DFT results

Crystal	Space group	Case	Theory	Remark	Result	experiment
TiNb3CN3	P4/mmm	biaxially strained by +2% in the (001) plane	r2SCAN meta-GGA	doubtful: the k-mesh, or the interpolation on it, may be too coarse	mean density of states in a window of roughly ±0.2 eV centred on E_F 0.483 states/eV per atom	-
ordered InP0.5As0.5	P-4m2	under biaxial strain of +2% in the (100) plane, other dimensions fixed	PET-OMat-S (machine-learned potential)	-	lowest Γ-point phonon frequency excluding acoustic modes (imaginary reported as negative) 61.70 cm-1	-
cubic KTaO3	-	ε_[111] = -3%, uniaxial	r2SCAN meta-GGA	without LO-TO splitting	highest-frequency Γ mode without LO–TO splitting 559 cm-1	unstrained KTaO3 (Pm-3m): highest zone-centre phonon 546 cm⁻¹ (single crystal, 300 K, hyper-Raman scattering)
Sn2GeSi	P3m1	+3% uniaxial strain along [0001]	GFN1-xTB (tight binding)	-	strain energy 6.146 meV atom⁻¹; σ_uniaxial (tensile > 0) 2.108 GPa	-
YScN2	C2/m	-	PET-MAD-S 1.6+D3(BJ) (machine-learned potential)	-	Voigt–Reuss–Hill shear modulus 138.2 GPa; modulus of elasticity (Hill average) 323.6 GPa	-
barium strontium zirconium oxide BaSrZr2O6	R3m	-	rigid-ion Morse (force field)	doubtful	V/N 14.6 Å^3/atom	-
PbGeI6	P312	-	DFT-LDA	doubtful: it includes the strain energy of another functional's geometry	formation energy per atom -0.64 eV atom⁻¹	-
barium scandium hafnium oxide BaSc2HfO6	R32	-	HSE06 hybrid DFT	-	calculated minimum direct energy gap 4.228 eV	-
ZrCrNi2B2	P-62m	-	GGA-PBE	-	cell length a 8.413 angstrom; c lattice constant 3.177 angstrom	-
vanadium sulfide V2S5	P2/m	at 1.5 GPa	PET-OMat-S (machine-learned potential)	-	ΔH relative to I4/mmm -141.6 meV atom⁻¹	-
ordered PtSi0.25Ge0.75	Pm	-	PET-OMat-S (machine-learned potential)	-	bulk modulus K 149 GPa	-
MoSbS3	P3m1	-	rSCAN	-	mean density of states in a window of roughly ±0.2 eV centred on E_F 0.436 states/eV per atom	-
MoO3	Ama2	on the lattice of CrO3	GGA-PBE	-	calculated E_g 2.80 eV	unstrained MoO3 (α, orthorhombic): band gap 3.0 eV (bulk, approximate value)
ordered Mg0.2Zn0.8S	R3m	biaxially strained by +3% in the (0001) plane	GGA-PBEsol	-	electron effective mass 0.17 m₀	-
Ba2ScFeO5	Imma	-	PBE+U	-	net magnetic moment μ 0.00 μB/atom	-
Ge3Si5	Pm	-2.4% uniaxial strain along [100]	GFN1-xTB (tight binding)	-	V/N 22.5 Å^3/atom	-